{"formula": "Cs2SnPCl", "sg": "P-6m2", "xc": "revTPSS", "DOS within ~0.2 eV of E_F [states/eV per atom]": 0.489}
{"formula": "ordered Mg0.75Zn0.25O", "sg": "Pm-3m", "xc": "PBE+D3(BJ)", "V/N [A^3/atom]": 9.6}
{"formula": "magnesium metasilicate", "sg": "C2/m", "xc": "rigid-ion Morse (force field)", "V/N [A^3/atom]": 9.5, "experimental value": "MgSiO3 (Pbca): volume 10.42 Å³/atom (diffraction)"}
{"formula": "Li2VSe2", "sg": "P-4m2", "case": "antiferromagnetic order between adjacent (001) planes", "xc": "LAK", "calculated bandgap [eV]": 0.00}